DFT results

| compound | space group | system | functional | average volume per atom [Å^3/atom] | lab value |
|---|---|---|---|---|---|
| Mg5P2Te2 | Pbam | - | r2SCAN+rVV10 | 25 | - |
| Pt2In3Al2 | No. 71 | - | r²SCAN | 21 | - |
| ZrNbO4 | No. 15 | - | r²SCAN | 11 | - |
| Bi2CoO5 | No. 14 | - | r2SCAN+U+rVV10 | 13 | - |
| Ti3Mn8Sn5 | No. 221 | - | r²SCAN | 17 | - |
| NiCoMnMo4B7N7S8Cl6 | No. 147 | - | r2SCAN+rVV10 | 16 | - |
| CdInMoO4 | No. 74 | - | r2SCAN+U | 14 | - |
| perovskite SrRhO3 | No. 62 | - | r²SCAN | 12 | - |
| CaAuSb | No. 194 | - | r2SCAN+rVV10 | 25 | volume 23.85 Å³/atom (diffraction) |
| rocksalt silver(I) chloride | - | - | r2SCAN+rVV10 | 21 | volume 21.33 Å³/atom (diffraction) |
| Ga2WN4 | No. 148 | - | r2SCAN+rVV10 | 14 | - |
| V5Mn2Zn3 | No. 12 | - | r²SCAN | 14 | - |
| PbSn6GeS8 | No. 8 | - | r2SCAN+rVV10 | 24 | - |
| Ba2Ir2S5 | R-3m | - | r²SCAN | 22 | - |
| sodium aluminum hydride | No. 14 | - | r²SCAN | 10 | NaAlH4 (I41/a): volume 11.92 Å³/atom (diffraction) |
| V2O2(AsO4) | No. 19 | - | r2SCAN+U | 11 | - |
| tin carbide | No. 2 | - | r2SCAN+rVV10 | 18 | - |
| Li3Sr2CaBi3 | No. 193 | - | r2SCAN+rVV10 | 28 | - |
| VZnC | No. 12 | - | r²SCAN | 11 | - |
| CrSiTeO7 | No. 14 | - | r2SCAN+rVV10 | 10 | - |
| Li11CoGa4 | No. 215 | - | r²SCAN | 15 | - |
| BaAlSn3 | No. 8 | - | r²SCAN | 31 | - |
| Ca3YAlSb4 | Pnma | no spin | r²SCAN | 30 | - |
| CoHf2Se6 | No. 12 | - | r2SCAN+rVV10 | 22 | - |